First-principles data

compound & space group & case & measured & functional & remark & result \\
\hline
CaC2-type strontium carbide & - & +2% uniaxial deformation along [001] & unstrained SrC2 (I4/mmm): density = 3.19 g/cm³ (pycnometry); unstrained SrC2 (tetragonal, I4/mmm): a = 4.11, c = 6.68 Å & GGA-PBE & - & lattice constant a 4.106 Å; c 6.942 Å; D_calc 3.168 g/cm³; average nearest-neighbor distance 1.789 Å; distance from carbon to the closest atom in its first coordination shell 1.264 Å; d_max from C to its first coordination shell 1.264 Å \\
Sc2Fe3CrSi4 & Pma2, orthorhombic & - & - & GGA-PBE & - & formation energy from the elements -0.64 eV per atom \\
ordered Cd0.5Hg0.5Se & P3m1, trigonal & - & - & GGA-PBEsol & - & atomic volume 28.5 Å³ per atom \\
AgInCr4Se8 & F-43m, cubic & -2.25% isotropic strain within the (111) plane & - & r²SCAN & - & density of states within about 0.4 eV of the Fermi energy 0.032 states/eV per atom; electron spin polarization in an energy window around EF 32.95 %; maximum spin magnetic moment on a single atom 2.885 μ_B \\
WRe2 & Fmmm, orthorhombic & - & - & GGA-PBEsol & - & density of states within about 0.2 eV of the Fermi energy 0.904 states/eV per atom; mean carrier speed at the Fermi energy 6.709 10⁵ m/s \\
HfZrTi2Si4 & Pmmm, orthorhombic & - & - & r²SCAN & - & density of states within about 0.2 eV of the Fermi energy 0.510 states/eV per atom \\
Rh2Cu & I4/mcm, tetragonal & +0.5% isotropic strain within the (100) plane & - & GGA-PBE & - & density of states within about 0.2 eV of the Fermi energy 1.380 states/eV per atom; electron spin polarization in an energy window around EF -14.41 %; maximum spin magnetic moment on a single atom 0.845 μ_B; strain-induced change in total energy 0.169 meV atom⁻¹; avg. in-plane stress (+ = tension) 0.371 GPa \\
zinc germanium nitride & R-3m, rhombohedral & +1% isotropic strain within the (10-10) plane & unstrained ZnGeN2 (Pna21): volume = 11.40 Å³/atom (diffraction) & GGA-PBEsol & - & atomic volume 9.6 Å³ per atom \\
Ba3HfSn2O9 & P4/mmm & - & - & GGA-PBE & - & hole eff. mass (directional harmonic avg.) 1.408 m₀ \\
SnSi5Ge6 & P3m1, trigonal & -3% isotropic strain within the (0001) plane & - & PBE0 & - & computed energy band gap 0.00 eV \\
ordered In0.5Al0.5P & P-4m2, tetragonal & biaxially strained by +1.6% in the (001) plane, cell otherwise fixed & - & GGA-PBE & without LO-TO splitting & highest phonon wavenumber at q = 0 (without LO–TO splitting) 380 cm^-1 \\
LaPbAlHfO6 & F-43m & - & - & DFT-LDA & - & hole eff. mass (directional harmonic avg.) 0.846 m₀ \\
PHF2 & P212121 & -2.25% biaxial strain in the (001) plane & - & PET-OMat-S+D3(BJ) (machine-learned potential) & - & strain-induced change in total energy 1.244 meV atom⁻¹; avg. in-plane stress (+ = tension) -0.709 GPa \\
platinum dialuminide & I4/mcm, tetragonal & - & PtAl2 (Fm-3m): volume = 17.20 Å³/atom (diffraction) & DFT-LDA & - & atomic volume 15.8 Å³ per atom \\
nickel monosilicide & Pmmn, orthorhombic & +1.2% uniaxial deformation along [010] & NiSi (Pnma): highest zone-centre phonon = 398 cm⁻¹ (film, Raman scattering at room temperature) & MACE-MPA-0 (machine-learned potential) & doubtful: it relaxed to a cell whose proportions differ from the given one's by over 8%; without LO-TO splitting & highest phonon wavenumber at q = 0 (without LO–TO splitting) 346 cm^-1 \\
InGaSnO5 & P2/m, monoclinic & - & - & SevenNet-l3i5 (machine-learned potential) & - & formation energy from the elements -1.69 eV per atom \\
rock-salt lanthanum arsenide & Fm-3m, cubic & -1% isotropic strain within the (110) plane & unstrained LaAs (Fm-3m): volume = 29.09 Å³/atom (diffraction) & PBE+D4 & - & atomic volume 28.6 Å³ per atom \\
Pb2Sn2N3F3 & Pmmm & - & - & GGA-PBE & doubtful: the gap is so narrow that the bands may be crossed or inverted & computed Eg (direct) 0.108 eV \\
Bi2SeTe2 & C2/m, monoclinic & - & Bi2SeTe2 (kawazulite, R-3m): density = 8.08 g/cm³ (calculated from X-ray cell) & PBE+D3(BJ) & - & D_calc 8.131 g/cm³; average nearest-neighbor distance 2.907 Å; lattice constant a 15.40 Å; b-axis lattice constant 4.219 Å; c 9.475 Å; lattice parameter β (conventional cell) 93.36 deg \\
Pt2Sn3 & P6_3/mmc, hexagonal & - & volume = 21.08 Å³/atom (diffraction) & GGA-PBE & - & atomic volume 22.3 Å³ per atom \\
Li2ScAlO4 & P-3m1 & - & - & revPBE & - & formation energy from the elements -2.54 eV per atom \\
Zr4CP4 & I4/mmm, tetragonal & +1.5% isotropic strain within the (001) plane & - & GGA-PBEsol & without LO-TO splitting & highest phonon wavenumber at q = 0 (without LO–TO splitting) 402 cm^-1 \\
ScB2N3 & C2/m, monoclinic & - & - & DFT-LDA & - & atomic volume 10.7 Å³ per atom \\
Al3NPAs & P3m1, trigonal & -1.5% uniaxial deformation along [0001] & - & vdW-DF-cx & - & atomic volume 17.9 Å³ per atom \\